Benchmark for monoclinic WO3 (P21/c)

Static dielectric constant. Calculations give 77.3 with r2SCAN+U and 86.7 with r2SCAN. Experiment gives 300.

Formation energy. Calculations give -2.463 eV/atom with LDA, -2.311 eV/atom with PET-MAD (a learned potential that was trained on r2SCAN), at its own relaxed structure and not DFT's, -2.204 eV/atom with vdW-DF-cx, -2.168 eV/atom with PBE, -2.313 eV/atom with r2SCAN, -2.379 eV/atom with optB88-vdW, -2.035 eV/atom with revPBE, -2.206 eV/atom with PBEsol, -2.249 eV/atom with PET-OMATPES (a learned potential that was trained on r2SCAN), at its own relaxed structure and not DFT's, -2.151 eV/atom with BEEF-vdW, with its ensemble's spread, -2.171 eV/atom with HSEsol, -2.2 eV/atom with r2SCAN+U, -2.13 eV/atom with PBE0 and -2.124 eV/atom with HSE06. Measurements give -200.8 kcal/mol, or -2.177 eV/atom (formation enthalpy, yellow, 298 K) and -842.7 kJ/mol, or -2.184 eV/atom (formation enthalpy, monoclinic, 298 K).

Volume. Calculations give 14.25 Å³/atom with PBE+U, 14.37 Å³/atom with MACE-MPA-0 (machine-learned potential), 13.71 Å³/atom with PBEsol, 13.35 Å³/atom with r2SCAN+U, 13.33 Å³/atom with r2SCAN0, 13.88 Å³/atom with PBE0, 13.1 Å³/atom with optB86b-vdW, 14.7 Å³/atom with BLYP, 13 Å³/atom with LDA, 14.34 Å³/atom with PBE, 13.14 Å³/atom with vdW-DF3-opt2, 13.07 Å³/atom with vdW-DF-cx, 13.41 Å³/atom with r2SCAN and 13.79 Å³/atom with HSE06. Experiment gives 13.22 Å³/atom (diffraction) and 13.24 Å³/atom (diffraction).

Bulk modulus. Calculations give 38 GPa with r2SCAN, 49 GPa with r2SCAN+rVV10 and 41 GPa with r2SCAN+U. Experiment gives 27 GPa.